Simulation summary

compound  symmetry  functional  atomic volume [Å³ per atom]  measured
TiRh  P4/mmm  PBE0  15  volume = 14.95 Å³/atom (diffraction)
delafossite CuCrO2  -  HSE  11  volume = 10.91 Å³/atom (diffraction)
FeSi-type OsSi  P213  HSE06+D3  13  volume = 13.22 Å³/atom (diffraction)
iridium oxide (IrO2)  P4_2/mnm  BEEF-vdW  11  volume = 10.68 Å³/atom (diffraction)
CsLaP4O12  P2_1  HSEsol  16  volume = 16.23 Å³/atom (293 K, diffraction)
SrHfO3  Pnma  revPBE+D3  14  -
KV2O4(IO3)3  Ima2  optB88-vdW  15  volume = 15.30 Å³/atom (293 K, diffraction)
barium manganese arsenide (BaMn2As2)  I4/mmm  r²SCAN0  24  -
2H-SnS2  P-3m1  MACE-MPA-0 (a learned potential that was trained on PBE), at its own relaxed structure and not DFT's  25  -
Fe4O5  Cmcm  r²SCAN+rVV10  10  volume = 9.94 Å³/atom (diffraction)
MnP-type PtGe  Pnma  PET-OMat (a learned potential that was trained on PBE), at its own relaxed structure and not DFT's  17  volume = 16.08 Å³/atom (diffraction)
calcite-type GaBO3  R-3c  LDA  8  volume = 8.53 Å³/atom (100 K, diffraction)
Heusler Co2FeGe  Fm-3m  vdW-DF-cx  11  -
intermetallic Nb3Au  Pm-3n  BLYP  19  volume = 17.56 Å³/atom (diffraction)
titanium nickel antimonide (TiNiSb)  F-43m  r²SCAN+D3  17  volume = 16.87 Å³/atom (diffraction)
corundum (Al2O3)  -  LDA  8  volume = 8.47 Å³/atom (diffraction)
lanthanum cobalt germanide (LaCoGe3)  I4mm  AM05  18  volume = 18.67 Å³/atom (diffraction)
K3B6O10Br  R3m  revTPSS  13  volume = 13.08 Å³/atom (293 K, diffraction)
barium holmium zinc oxide (BaHo2ZnO5)  Pnma  RPBE  14  volume = 13.87 Å³/atom (diffraction)
C15 NbCr2  -  PET-OMATPES (a learned potential that was trained on r²SCAN), at its own relaxed structure and not DFT's  14  volume = 14.13 Å³/atom (diffraction)
rock-salt NaBr  Fm-3m  BEEF-vdW  28  volume = 26.64 Å³/atom (diffraction)
beta-RuP4  P-1  vdW-DF2  17  volume = 15.44 Å³/atom (diffraction)
KIn(TeO3)2  Pnma  HSE06+D3  15  volume = 16.01 Å³/atom (298 K, diffraction)
matlockite-type PbBrF  -  r²SCAN  23  volume = 22.10 Å³/atom (diffraction)